Within r²SCAN, LiCu5Al6Te12 (C2, no. 5) is found to have a ΔE_f of -0.46 eV per atom.
Ti4GaN2 (Cmcm) was studied in r²SCAN, where its ΔE_f equals -1.38 eV per atom.
Within r²SCAN, Sc2Mn3Co (C2/m, no. 12) is found to have a ΔE_f of -0.16 eV per atom.
ZnBe2Se3 (P42/mmc, no. 131) was studied in r²SCAN+rVV10, where its ΔE_f equals -0.71 eV per atom.
Within r²SCAN+rVV10, Rh(CO2)(CO3) (P-1) is found to have a ΔE_f of -1.17 eV per atom.
Li4SnTe4 (Pnma, no. 62) was studied in HSEsol, where its ΔE_f equals -0.83 eV per atom.
Within r²SCAN+U, LaV3O6 (P212121, no. 19) is found to have a ΔE_f of -2.86 eV per atom.
In the lab, GeO2 (P3121) shows a formation enthalpy of -550 kJ/mol (298 K, thermochemical tables). Within r²SCAN, α-cristobalite GeO2 (P41212) is found to have a ΔE_f of -1.75 eV per atom.